- TiTa<sub>4</sub>VC<sub>4</sub> (C2/m), +1% biaxial strain in the (001) plane: DFT (PBEsol) volume per atom 12.1 Å³/atom
- CuSnO<sub>2</sub> (P4mm): PBE+D3(BJ) (remark: doubtful) volume per atom 15.3 Å³/atom
- Fe<sub>3</sub>Ge (Pm-3m): MS2 average DOS within approximately ±0.2 eV of the Fermi level 0.531 states/eV per atom, Fermi velocity averaged over the Fermi surface 2.967 10⁵ m/s, spin polarisation in the vicinity of the Fermi level -38.12 %, maximum site-projected spin moment 2.159 Bohr magnetons [observed: ordered moment = 2.2 μB (for Fe, magnetization and Mossbauer spectroscopy)]
- W<sub>3</sub>S<sub>4</sub>Se<sub>2</sub>, 2D sheet, -1.2% biaxial strain in its plane: GFN1-xTB (tight binding) (remark: doubtful) effective mass of electrons 0.84 m_0
- CuScS<sub>2</sub> (I-42d): DFT (PBE) mass density 3.374 g cm⁻³, mean NN distance 2.370 Å, unit-cell parameter a 5.460 Å, c 11.40 Å, mean distance d<sub>avg</sub> of the 4 nearest atoms from the Sc site 2.462 Å
- RhTa<sub>3</sub>O<sub>8</sub> (P2/m): DFT (PBEsol) (remark: doubtful: the average over energy may be far from the value at the Fermi level itself, and can even change the other way) average DOS within approximately ±0.4 eV of the Fermi level 0.365 states/eV per atom
- NiFe (P4mm): MACE-MPA-0 (machine-learned potential) formation energy from the elements -0.03 eV/atom
- GaAlBAs3 (P63mc): PBE+D3(BJ) average DOS within approximately ±0.4 eV of the Fermi level 0.374 states/eV per atom
- Lu2Fe17C3 (R-3m): DFT (PBE) net magnetic moment μ 1.54 Bohr magnetons per atom
- TiTaCo<sub>6</sub> (P4/mmm): EAM (force field) volume per atom 12.5 Å³/atom
- GeBrI, sheet: DFT (PBEsol) mean NN distance 2.860 Å, vertical height h between the lowest and highest atoms 3.313 Å, unit-cell parameter a 4.090 Å, mean distance d<sub>avg</sub> of the 6 nearest atoms from the Ge site 2.887 Å
- KInBr<sub>2</sub> (P-3m1): LAK (remark: doubtful) directionally averaged hole effective mass (harmonic mean) 1.652 m_0
- Ge<sub>2</sub>Sb<sub>2</sub>STe<sub>4</sub> (R3m): rev-vdW-DF2 mass density 5.913 g cm⁻³, mean NN distance 2.887 Å, unit-cell parameter a 4.155 Å, c 52.48 Å, mean distance d<sub>avg</sub> of the 6 nearest atoms from the Sb site 3.083 Å
- Ag<sub>4</sub>ClI<sub>3</sub> (P3m1), +1% uniaxial strain along [11-20]: PBE+D3(BJ) computed direct gap E<sub>g</sub>,dir 1.103 eV
- Al8As7Sb (Pmm2): PET-OMat-S (machine-learned potential) bulk elastic modulus 64 GPa
- SnHfO<sub>4</sub> (Pmn2<sub>1</sub>), on the lattice of SnGeO4: DFT (PBEsol) mean NN distance 2.000 Å, mean distance d<sub>avg</sub> of the 6 nearest atoms from the Hf site 2.013 Å
- SrPbHfTiO<sub>6</sub> (Pmmm), +1.5% biaxial strain in the (001) plane: DFT (PBEsol) first-shell Ti bond distance (max.) 2.046 Å, strain perpendicular to the (001) plane -1.080 %
- Co<sub>2</sub>HfPt<sub>2</sub> (I4/mmm): DFT (PBE) formation energy from the elements -0.38 eV/atom
- Ru<sub>3</sub>RhAl<sub>4</sub> (Im-3m): DFT (r2SCAN) unit-cell parameter a 5.961 Å, mass density 8.062 g cm⁻³, mean NN distance 2.581 Å
- ZrGeO<sub>4</sub> (Cmmm), at 6 GPa: DFT (PBEsol) volume per atom 10.8 Å³/atom [observed: ZrGeO4 (I41/a) at ambient pressure: volume = 10.41 Å³/atom (diffraction)]
- VMoGeSi3 (Amm2): vdW-DF volume per atom 14.4 Å³/atom
- Ag2SnWS6 (R3): PW91 (remark: doubtful: it includes the strain energy of another functional's geometry) formation energy from the elements -0.19 eV/atom
- Mn<sub>2</sub>Fe<sub>5</sub> (R-3m): MACE-MPA-0 (machine-learned potential) formation energy from the elements 0.06 eV/atom
- Pb2SnGeS4, sheet: DFT (PBE) (remark: doubtful) electron affinity 2.62 eV
- Ba2ZrNbO6 (P4/mmm): DFT (PBE) volume per atom 14.6 Å³/atom
- FeGa3 (P42/mnm), +3% biaxial strain in the (001) plane, other dimensions held: DFT (PBE) mean NN distance 2.437 Å, shortest Ga–neighbor distance in the first coordination shell 2.434 Å, first-shell Ga bond distance (max.) 2.541 Å
- NiZnSn2O6 (R3): PBE+U formation energy from the elements -1.82 eV/atom
- IrCu<sub>2</sub>NiAl<sub>4</sub> (Pmm2): DFT (PBE) average DOS within approximately ±0.2 eV of the Fermi level 0.328 states/eV per atom
- GaAl<sub>2</sub>Sb<sub>3</sub> (P3m1): PET-OMat-S+D3(BJ) (machine-learned potential) volume per atom 29.0 Å³/atom
- Ag3Cu3Sn2 (Pm), -0.75% uniaxial strain along [010]: PET-OMAD-S (machine-learned potential) energy difference ΔE with respect to the unstrained lattice 0.244 meV per atom, axial stress under uniaxial loading (tensile positive) -0.629 GPa
- YScInAlO<sub>6</sub> (R3), +3% uniaxial strain along [1-100]: hybrid DFT (HSE06) computed direct gap E<sub>g</sub>,dir 5.297 eV
- HfTi<sub>3</sub>S<sub>8</sub> (P-4m2), on the lattice of HfZr3S8: PBE0 computed direct gap E<sub>g</sub>,dir 1.627 eV